Al5MoRh4 (P4/mmm) was studied in r²SCAN, where its magnetic moment per atom equals 0.1 μ_B/atom.

Within PBEsol+SOC, ilmenite nickel titanate (at 4 GPa) is found to have a magnetic moment per atom of 0.4 μ_B/atom. When NiTiO3 (R-3) at ambient pressure is measured, the saturation moment per atom is 0.446 μB (in a saturating field, 1.5 K, pulsed-field magnetisation).

Within WC, L12 CrPd3 is found to have a magnetic moment per atom of 0.0 μ_B/atom.

Mn2In3 (P4/m) was studied in PBEsol+SOC (remark: not the ground state), where its magnetic moment per atom equals 1.4 μ_B/atom.

Within r²SCAN, RbCaVI2Cl4 (C2) (alternating spin-up and spin-down (001) planes) is found to have a magnetic moment per atom of 0.0 μ_B/atom.

Na2IrF6 (P-31m) was studied in vdW-DF-cx, where its magnetic moment per atom equals 0.1 μ_B/atom.

Co7Ni5 (Pmm2) (uniaxial strain ∥ [001]: +1%) was studied in PBEsol, where its magnetic moment per atom equals 1.2 μ_B/atom.

Within WC, MnCoGe (P63/mmc) is found to have a magnetic moment per atom of 0.9 μ_B/atom. Measurements on MnCoGe (P63/mmc) find a saturation moment per atom of 0.9267 μB (hexagonal Ni2In-type, literature measurement).

Sc3Ag3VSe8 (R-3m) was studied in HISS, where its magnetic moment per atom equals 0.1 μ_B/atom.

Within SCAN, SrCaRu2O6 (P4/mmm) (remark: doubtful: the run may have ended in a false, metastable or unconverged electronic or spin state) is found to have a magnetic moment per atom of 0.0 μ_B/atom.

Within HSE06, K2CoTe2 (Ibam) (moments aligned ferromagnetically) is found to have a magnetic moment per atom of 0.6 μ_B/atom.

OsS2Br12 (C2/m) (lattice parameters set to OsSe2Br12 values) was studied in rVV10, where its magnetic moment per atom equals 0.1 μ_B/atom.

Within r²SCAN, half-Heusler URhSb is found to have a magnetic moment per atom of 0.7 μ_B/atom.

Within PBEsol, InMnVH6 (P312) is found to have a magnetic moment per atom of 0.1 μ_B/atom.

Within HSE12s, Ni7CuN2 (P4/mmm) is found to have a magnetic moment per atom of 0.5 μ_B/atom.

Within HSE06, Ba3SrRh2O9 (P-3m1) is found to have a magnetic moment per atom of 0.3 μ_B/atom.